We ran PET-OMat-S (machine-learned potential) on CuGeSeTe (No. 123) and found that its c$_{44}$ is 20.02 GPa, its isotropic Poisson ratio (VRH) is 0.315, its polycrystalline longitudinal sound velocity is 3.913 km s⁻¹, its v$_{t}$ (polycrystal) is 2.034 km s⁻¹ and its Debye temperature derived from elastic moduli is 243.5 K.
We ran HSE06 on a 2D form of ScSbSe$_{2}$Te (+2% in-plane biaxial strain) and found that its calculated VBM–CBM gap is 1.13 eV.
When ordered Ga$_{0.5}$Al$_{0.5}$P (No. 115) is calculated with r2SCAN+D3(BJ), the Debye temperature derived from elastic moduli is 493.8 K.
When HfMoCN (No. 174) is calculated with LAK, the electronic DOS in a window of about ±0.4 eV centered on the Fermi energy is 0.279 states/eV per atom.
When Ni$_{2}$BiGaO$_{5}$ (No. 63) is calculated with r2SCAN, the magnetic moment is 0.00 μB/atom.
We ran PBE+D3(BJ) on PTaF$_{8}$ (No. 65) (using the AsTaF$_{8}$ cell parameters) and found that its average nearest-neighbor distance is 1.846 Å and its mean P-site bond distance (CN = 2) is 1.656 Å.
We ran PBEsol on Mg$_{2}$ZnO$_{3}$ (No. 164) (+3% (0001) biaxial strain, out-of-plane dimension fixed) (remark: without LO-TO splitting) and found that its top zone-centre optical mode is 573 cm^-1.
When stishovite (SiO$_{2}$) (No. 136) is calculated with optB88-vdW, the average volume per atom is 7.9 A^3/atom. When it is measured, the volume is 7.77 Å³/atom (diffraction).
When B-Ta$_{2}$O$_{5}$ (No. 15) (+0.75% (010) biaxial strain) is calculated with PET-MAD-S 1.6 (machine-learned potential), the strain energy per atom is 1.087 meV/atom and the mean in-plane stress σ$_{∥}$ (positive = tensile) is 1.914 GPa.
When HfSiO4 (Cmmm) (on the lattice of TiSiO4) is calculated with HSE06, the calculated E$_{g}$^dir is 3.408 eV.
When CrNbTe4 (P2/m) is calculated with LDA, the magnetic moment is 0.37 μB/atom.
When Ga2NAs (P3m1) is calculated with PBEsol, the c$_{44}$ is 43.23 GPa.
We ran LDA on rutile (TiO$_{2}$) and found that its average volume per atom is 10.1 A^3/atom. In experiments on TiO2 (P42/mnm), the volume is 10.39 Å³/atom (300 K, diffraction).
We ran PBEsol on tetragonal perovskite SrTaNO$_{2}$ (+3% (100) biaxial strain) and found that its average electron effective mass is 0.45 m₀.
We ran SevenNet-0 (machine-learned potential) on Li3LaPBi (P3m1) and found that its arithmetic mean of the Voigt and Reuss shear moduli is 21.28 GPa, its aggregate Young's modulus Y (VRH) is 55.55 GPa, its c$_{11}$ is 84.31 GPa, its c$_{12}$ is 27.42 GPa, its c$_{13}$ is 31.89 GPa and its c$_{33}$ is 77.45 GPa.
When LiAgCl2 (R-3m) is calculated with PET-MAD-S 1.6 (machine-learned potential), the arithmetic mean of the Voigt and Reuss shear moduli is 14.42 GPa, the aggregate Young's modulus Y (VRH) is 38.53 GPa, the c$_{11}$ is 54.85 GPa, the c$_{12}$ is 26.30 GPa, the c$_{13}$ is 31.79 GPa and the c$_{33}$ is 66.16 GPa.
We ran PET-OMAD-S (machine-learned potential) on wurtzite InSb and found that its lowest zone-center optical phonon frequency (negative if imaginary) is 32.89 cm^-1.
We ran PBEsol on CsInCl$_{4}$ (No. 166) and found that its average electron effective mass is 0.48 m₀.
We ran MACE-MPA-0 (machine-learned potential) on In2Al3AsSb4 (Imm2) and found that its incompressibility is 49 GPa.
When InGa$_{2}$PSb$_{2}$ (No. 44) (+2.4% [100] uniaxial strain, lateral dimensions fixed) is calculated with PBEsol, the average nearest-neighbor distance is 2.582 Å, the smallest first-neighbour distance of indium is 2.587 Å and the maximum first-shell bond length around indium is 2.794 Å.
We ran EAM (force field) on ZrAg5 (F-43m) (remark: without LO-TO splitting) and found that its top zone-centre optical mode is 279 cm^-1.
We ran PBEsol on InGaPSb (No. 160) (+3% [11-20] uniaxial strain, lateral dimensions fixed) and found that its electronic DOS in a window of about ±0.2 eV centered on the Fermi energy is 0.143 states/eV per atom, its strain energy per atom is 5.421 meV/atom and its uniaxial stress (tension positive) is 2.227 GPa.
We ran PBEsol on Li$_{6}$S$_{2}$HI (No. 5) and found that its average volume per atom is 17.7 A^3/atom.
We ran PET-OMAD-S (machine-learned potential) on Na$_{2}$Zn$_{2}$SiSe (No. 99) and found that its incompressibility is 36 GPa.
We ran PBEsol on PbSnSSe (No. 25) (under uniaxial strain of -1.5% in the [001] direction) and found that its a-axis length is 4.212 Å, its lattice constant b is 5.918 Å, its c is 4.212 Å, its calculated density is 6.912 g/cc, its average nearest-neighbor distance is 2.860 Å and its smallest first-neighbour distance of selenium is 2.956 Å.
When Cu$_{4}$In$_{3}$Sn (No. 25) (+2.4% [001] uniaxial strain, lateral dimensions fixed) is calculated with r2SCAN, the electronic DOS in a window of about ±0.2 eV centered on the Fermi energy is 0.300 states/eV per atom and the uniaxial stress (tension positive) is 3.449 GPa.
We ran PBE on Ga2AlP3 (I-4m2) (+0.75% biaxial strain in the (001) plane) and found that its average volume per atom is 21.3 A^3/atom.
When AgCo$_{2}$CuAl$_{2}$ (No. 115) (using the IrCo$_{2}$CuAl$_{2}$ cell parameters) is calculated with PBEsol, the calculated VBM–CBM gap is 0.00 eV.
We ran PBE on Ca2As (I4/mmm) and found that its calculated density is 3.098 g/cc, its average nearest-neighbor distance is 3.014 Å, its a-axis length is 4.578 Å, its c is 15.86 Å and its mean As-site bond distance (CN = 9) is 3.192 Å. Experimentally, it has a = 4.63, c = 15.56 Å (tetragonal).
When NbW (Pm-3m) is calculated with PBE, the electronic DOS in a window of about ±0.2 eV centered on the Fermi energy is 0.625 states/eV per atom, the mean Fermi velocity ⟨v$_{F}$⟩ is 7.758 10⁵ m/s, the arithmetic mean of the Voigt and Reuss shear moduli is 77.97 GPa, the aggregate Young's modulus Y (VRH) is 210.4 GPa and the energy per atom referenced to the Cmmm structure is 6.21 meV/atom.
When Pb$_{2}$Zn$_{2}$S$_{3}$Se (No. 156) is calculated with PBEsol, the calculated density is 5.688 g/cc, the average nearest-neighbor distance is 2.516 Å, the a-axis length is 3.971 Å, the c is 15.40 Å and the mean Zn-site bond distance (CN = 4) is 2.396 Å.
When Ba$_{2}$Zr$_{7}$O$_{16}$ (No. 148) is calculated with PBEsol, the E$_{form}$ is -3.47 eV per atom.